DFT-HSE06 run on LuCuO2 [No. 166] finished: volume = 14.7 Å³/atom
PET-OMAD-S (machine-learned potential) run on SrAgBi [No. 129] finished: volume = 28.7 Å³/atom; vs experiment: SrAgBi (P63/mmc): volume = 29.10 Å³/atom (diffraction)
DFT-r2SCAN run on LuFeO3 orthoferrite finished: volume = 11.0 Å³/atom; vs experiment: volume = 10.94 Å³/atom (diffraction)
SevenNet-l3i5+D3(BJ) (machine-learned potential) run on IrSF [No. 156] finished: volume = 16.1 Å³/atom